Crystal	Space group	System	Theory	Remark	Result	expt.
InGaSbAs3	P3m1	-	GGA-PBE	-	mass density 5.119 g/cm3; average nearest-neighbor distance ⟨dNN⟩ 2.630 Å; a 4.603 Å; lattice parameter c 9.390 Å; avg. NN distance at the Sb site (4 neighbors) 2.665 Å	-
Cr3Co3Bi2	P-6m2	-	MACE-MPA-0 (machine-learned potential)	-	V/N 15.2 Å^3/atom	-
HfSe8Ti2Zr	Pmm2	+1% (001) biaxial strain	CHGNet 0.3.0 (machine-learned potential)	-	V/N 25.1 Å^3/atom	-
C2SiTi	Cm	+0.8% (001) biaxial strain	GGA-PBE	-	maximum distance from C to its first-shell neighbors 2.095 Å; strain perpendicular to the (001) plane -0.599 %	-
BiBrS	-	nanosheet, biaxial strain ε∥ = +1.5%	r²SCAN	-	electron effective mass m* 0.14 m_e	-
B27 SiTi	-	-	LDA (VWN)	doubtful: the average over energy may be far from the value at the Fermi level itself, and can even change the other way	density of states within about 0.2 eV of the Fermi energy 0.321 states/eV per atom	-
S3W	P6/mmm	at a pressure of 8 GPa	r²SCAN	-	a 8.776 Å; lattice parameter c 4.542 Å; mass density 4.604 g/cm3; average nearest-neighbor distance ⟨dNN⟩ 2.283 Å; avg. NN distance at the S site (2 neighbors) 2.286 Å	-
Se	P3121	under biaxial strain of +3% in the (0001) plane, other dimensions fixed	LDA	-	E_strain 5.723 meV per atom; average in-plane normal stress (+ tensile, − compressive) 1.630 GPa	-
galena (PbS)	-	initial structure: rock salt	GGA-PBE	-	modulus of rigidity (Hill average) 31.18 GPa; Young's modulus E in the Hill approximation 78.69 GPa; single-crystal elastic constant C11 131.0 GPa; single-crystal elastic constant C12 17.17 GPa; single-crystal elastic constant C44 20.35 GPa	shear modulus = 33 GPa (cubic, 293 K, polycrystal average from single-crystal data), Young's modulus = 70.4 GPa (ultrasonic pulse echo), C11 = 126 GPa (cubic, single crystal, 298 K), C12 = 29.8 GPa (cubic), C44 = 24.8 GPa (cubic)
Al2As3Ga	P3m1	-2.4% (0001) biaxial strain	GGA-PBEsol	without LO-TO splitting	ω_max(Γ) 380 cm⁻¹	-
RbLaF4	R-3m	-0.8% biaxial strain in the (0001) plane	LDA	-	V/N 17.5 Å^3/atom	unstrained RbLaF4 (Pnma): volume = 16.84 Å³/atom (295 K, diffraction)
ordered Ni3Ge0.5Si0.5	P4/mmm	-2.4% (001) biaxial strain	GGA-PBEsol	-	a 3.410 Å; lattice parameter c 7.163 Å; mass density 9.029 g/cm3; average nearest-neighbor distance ⟨dNN⟩ 2.411 Å; smallest first-neighbour distance of germanium 2.411 Å; maximum distance from Ge to its first-shell neighbors 2.505 Å	-
Na3CuBr4	P-43m	-	r²SCAN	-	static dielectric constant ε0 4.3	-
Au3IPRb	P3m1	-	HSE06	-	theoretical minimum direct band gap 1.075 eV	-
V3InO6	R3	-	PET-OMat-S (machine-learned potential)	-	compression modulus 186 GPa	-
HfZrN2	P4/nmm	+2% biaxial strain in the (001) plane, other dimensions held	GGA-PBE	doubtful	E_strain 17.84 meV per atom	-
BaCoNiAs2	I-4m2	-	LDA	doubtful: it includes the strain energy of another functional's geometry	formation enthalpy -0.65 eV per atom	-
AsBGaSb	P3m1	-	LDA	doubtful: the cell is unstable against strain in DFT	single-crystal elastic constant C11 135.2 GPa; single-crystal elastic constant C12 70.00 GPa; single-crystal elastic constant C13 44.44 GPa; single-crystal elastic constant C33 76.53 GPa; single-crystal elastic constant C44 -19.85 GPa	-
tetragonal BaO3Ti	-	[100] axis strained uniaxially by +1%	optB86b-vdW	doubtful	directional harmonic mean hole mass ⟨1/mh*⟩⁻¹ 1.229 m_e	-
ordered Ga0.5Al0.5P	P-4m2	[100] axis strained uniaxially by +0.8%	GGA-PBE	-	V/N 21.0 Å^3/atom	-
Ga2PSb	P-4m2	-	r²SCAN	-	V/N 24.3 Å^3/atom	-
KBe2BO3F2	R32	-	PBE+D3(BJ)	-	electron effective mass m* 0.64 m_e	-
MnPt2Se3	P-3m1	-	LDA	-	mass density 10.20 g/cm3; average nearest-neighbor distance ⟨dNN⟩ 2.487 Å; a 7.504 Å; lattice parameter c 4.554 Å; avg. NN distance at the Mn site (6 neighbors) 2.681 Å	-
Se5TaV	I4mm	at a pressure of 3 GPa	GGA-PBE	-	change in cell volume -7.805 %	-
ordered Ta0.25Nb0.75N	R-3m	at a pressure of 5 GPa	r²SCAN	-	change in cell volume -1.471 %	-
Ge3PbSi2	Cm	-	GGA-PBEsol	-	avg. NN distance at the Pb site (4 neighbors) 2.656 Å	-
Ca2NbO6V	P4/mmm	-	GGA-PBE	-	theoretical energy band gap 0.00 eV	-
monoclinic C2Ca-II	-	-	GGA-PBEsol	-	wavenumber of the lowest-lying optical phonon at the Brillouin zone centre (negative if imaginary) 87.16 cm⁻¹	-
Al5GaP6	Cm	[010] axis strained uniaxially by -1.6%	GGA-PBEsol	-	directional harmonic mean hole mass ⟨1/mh*⟩⁻¹ 0.316 m_e; E_strain 2.098 meV per atom; uniaxial stress (+ tensile, − compressive) -2.069 GPa	-
EuO	Fm-3m	[111] axis strained uniaxially by -0.5%	LDA	-	mean magnitude of the group velocity on the Fermi surface 1.390 10⁵ m/s; largest single-site spin moment (m_max) 6.664 μ_B	unstrained EuO (rock salt, Fm-3m): ordered moment = 6.9 μB (for Eu)
Ca2Cl2Cu3O4	I4/mmm	-	GGA-PBEsol	doubtful: it includes the strain energy of another functional's geometry	formation enthalpy -1.53 eV per atom	-
C7GeSi7Sn	P3m1	-	GFN1-xTB (tight binding)	-	V/N 12.6 Å^3/atom	-